DFT results

compound	symmetry	case	theory	calculated direct gap E_g,dir [eV]	lab value
In2 Mg1 Se4	R3̄m	-	r²SCAN+D4	0.878	-
α-SnO	P4/nmm	sheet, 4 layers	r²SCAN	2.064	bulk SnO (P4/nmm): smallest direct gap = 2.27 eV
Ge1 O4 Si1	C222₁	-	GGA-PBE	4.391	-
Al1 Ga4 P5	I4̄m2	-	DFT-LDA	1.471	-
wurtzite AlP	P6₃mc	(101̄0) surface, thickness t = 16.7 Å	HSE	2.719	bulk AlP (phase not stated): smallest direct gap = 3.62 eV (77 K)
schiavinatoite (BNbO₄)	-	-	GGA-PBEsol	2.544	-
Cs3HBr2	P-6m2	(11-20) surface, 9.8 Å film	HSE06@PBE	3.422	-
Se2SiO6	P21/c	(010) surface, 6.5 Å film	HSE	3.799	-
Hf2 S6 Zr1	C2/m	-	GLLB-SC	1.811	-
Cd2 Mg1 Se3	I4̄m2	(100) surface, thickness t = 4.3 Å	HSE06@PBE	2.989	-
H1 O3 P1 Sn1	Cc	-	HSE06@PBE	4.556	-
BiSb3Se3Te3	Pm	sheet, 2 layers	HSE06@PBE	0.651	-
6R-PbI₂	-	atomically thin sheet, 3 monolayers	HSE06@PBE	2.983	PbI2 (P63mc): optical gap = 2.58 eV (nanostructure, 3 layers, 3 nm, 4 K, exciton photoluminescence peak wavelength)
ScAlSe3	P3m1	-	r²SCAN+D3(BJ)	1.836	-
Ge1 N2 O1 Si1	Cm	(010) surface, thickness t = 7.5 Å	HSE	2.958	-
cubic Rb₂SnBr₆	-	(111) surface, thickness t = 6.4 Å	DFT-LDA	1.589	-